Computed values

orthorhombic PbGe<sub>2</sub>SiO<sub>8</sub> (Cmmm) by PBEsol => calculated band-gap energy 0.7 eV
high-temperature clinoenstatite (MgSiO<sub>3</sub>) (C2/c) by PBE => V/N 10 Å³/atom [experiment: MgSiO3 (Pbca): volume = 10.41 Å³/atom (diffraction)]
trigonal Ti<sub>2</sub>SnCN<sub>2</sub> (P3m1) by PBEsol => cell parameter a 3.095 Å, lattice parameter c 7.701 Å, mass density 6.616 g/cm3, average nearest-neighbor distance 2.161 Å
cubic perovskite SrHfO<sub>3</sub> by rev-vdW-DF2 => calculated band-gap energy 3.8 eV [experiment: band gap = 6.1 eV (cubic perovskite)]